DFT results

## NiZn2Al (space group P4mm)
r2SCAN results
ρ_calc: 6.85 g/cm³
energy relative to the most stable decomposition products: 71 meV atom⁻¹
cohesive energy (E_coh): 3.08 eV per atom
DOS at E_F: 0.33 per eV per atom

## Fe3O4 (space group R-3)
r²SCAN+U results
net magnetization: 0.0 μB/atom
experiment: Fe3O4 (Fd-3m): saturation moment per atom = 0.586 μB (approximate)

## NbCrAs2 (space group P-3m1)
r2SCAN results
cell volume per atom: 17 A^3/atom

## BaOsO3 (space group Pm-3m)
PBEsol results
cell volume per atom: 13 A^3/atom

## NiNb2N4 (space group Pbam)
r2SCAN results
ΔH_f: -0.7 eV per atom

## Ga2MoO6 (space group P-1)
r²SCAN+U results
cell volume per atom: 11 A^3/atom

## ZnGe(NH3)2(NH)S2 (space group R3), (11-20) surface plane
r2SCAN results
specific surface energy: 0.1 J m⁻²

## NbNiGe (space group Pnma)
r2SCAN results
net magnetization: 0.0 μB/atom

## Zr3Mo2Co2Si2 (space group P4/nmm)
r2SCAN results
cell volume per atom: 16 A^3/atom

## UReO6 (space group P-3)
r2SCAN results
ΔH_f: -2.5 eV per atom

## ZnAuF3 (space group Pmmm)
r2SCAN results
ΔH_f: -1.7 eV per atom

## Ca2CuIn (space group Amm2)
r2SCAN results
ρ_calc: 4.08 g/cm³
energy relative to the most stable decomposition products: 52 meV atom⁻¹
cohesive energy (E_coh): 2.94 eV per atom
DOS at E_F: 0.58 per eV per atom

## Ti2V3H (space group I-4m2), (110) surface plane
r2SCAN results
vacuum work function: 4.0 eV

## Ga9As8N (space group P1)
r2SCAN results
cell volume per atom: 21 A^3/atom

## SrTiF6 (space group R-3m)
AFQMC on cohesion (with the RPA's size correction) results
auxiliary-field QMC cohesive energy E_coh: 5.27 eV per atom
fraction of the cohesive energy due to electron correlation: 29 %

## Ra4AcThMo2O12 (space group P2/m)
HSE06 results
net magnetization: 0.0 μB/atom

## Sc3Sn4B (space group P2/c)
r2SCAN results
net magnetization: 0.0 μB/atom

## HfMoO4 (space group P21/c)
r²SCAN+U results
remark: the magnetic order is undecided
net magnetization: 0.3 μB/atom

## VWO4 (space group Cmmm)
r²SCAN+U results
cell volume per atom: 11 A^3/atom

## SrCu2Ni2F12 (space group Pn-3)
r²SCAN+U results
bulk modulus: 46 GPa

## K2CuBi (space group Cmcm), (110) surface plane
r2SCAN results
specific surface energy: 0.3 J m⁻²

## NbMoSn2 (space group Pmm2)
r2SCAN results
ρ_calc: 8.47 g/cm³
energy relative to the most stable decomposition products: 111 meV atom⁻¹
cohesive energy (E_coh): 4.63 eV per atom
DOS at E_F: 0.50 per eV per atom

## UPt3 (space group Pm-3m)
r2SCAN results
bulk modulus: 200 GPa
experiment: UPt3 (P63/mmc): bulk modulus = 208.1 GPa

## Cu2RuO5 (space group P-1)
r2SCAN results
largest site-resolved magnetic moment: 0.94 μB
saturation magnetization: 0.00 T

## BaLaSbO5 (space group P21/c), no spin
r2SCAN results
ρ_calc: 5.41 g/cm³
cohesive energy (E_coh): 5.49 eV per atom

## BaYNiO4 (space group C2/m)
r²SCAN+U results
remark: the magnetic order is undecided
largest site-resolved magnetic moment: 1.45 μB
saturation magnetization: 0.12 T
energy gain of the FM state over the most stable alternative spin configuration: 0.0 meV per magnetic atom

## Y3Rh2Sb3 (space group Cmcm), (001) surface plane
r2SCAN results
vacuum work function: 4.5 eV

## InAlNbTe5 (space group R3m)
r²SCAN+rVV10 results
remark: the magnetic order is undecided
net magnetization: 0.1 μB/atom

## HfInBiSe (space group P-3m1)
r²SCAN+rVV10 results
net magnetization: 0.0 μB/atom

## Nb3SbS6 (space group Cm)
r²SCAN+rVV10 results
ρ_calc: 4.41 g/cm³
energy relative to the most stable decomposition products: 22 meV atom⁻¹
cohesive energy (E_coh): 5.26 eV per atom
DOS at E_F: 0.34 per eV per atom

## TiGe3 (space group Cmcm)
r2SCAN results
ΔH_f: -0.2 eV per atom

## BaIrAl (space group P4/nmm)
r2SCAN results
cell volume per atom: 28 A^3/atom